Calculated properties

Formula; Space group; Case; Theory; Volume [Å³/atom]; measured
orthorhombic HfLuO₆Ta; Pna2₁, #33; -; DFT-r2SCAN; 12.2; -
trigonal Be₂Si₂Zr; P-3m1, #164; no spin; DFT-r2SCAN; 14.8; -
cubic O₃Rb₂Sn₂; I2₁3, #199; -; r2SCAN+rVV10; 22.5; O3Rb2Sn2 (R-3m): volume 23.07 Å³/atom (diffraction)
cubic Bi₃Lu₄; I-43d, #220; -; DFT-r2SCAN; 27.7; -
orthorhombic Cu₂Se₄SnTl₂; C222, #21; -; DFT-HSE06; 26.8; -
orthorhombic CaNi₂Si; Pmma, #51; -; DFT-PBEsol; 16.9; CaNi2Si (P63/mmc): volume 17.16 Å³/atom (diffraction)
orthorhombic KOH·3H₂O; Cmm2, #35; -; r2SCAN+rVV10; 7.9; -
triclinic Al₃MnO₆; P-1, #2; -; DFT-PBE; 10.2; -
FeAsO4; Imma; -; r2SCAN+U; 10.9; FeAsO4 (P21/c): volume 12.36 Å³/atom (diffraction)
AuCu3-type Pd₃Sc; -; -; DFT-r2SCAN; 15.7; volume 15.63 Å³/atom (diffraction)
monoclinic calcium fluoroberyllate; P2₁/c, #14; -; DFT-r2SCAN; 11.2; -
orthorhombic B₄Mn₂W; Immm, #71; -; DFT-r2SCAN; 8.5; -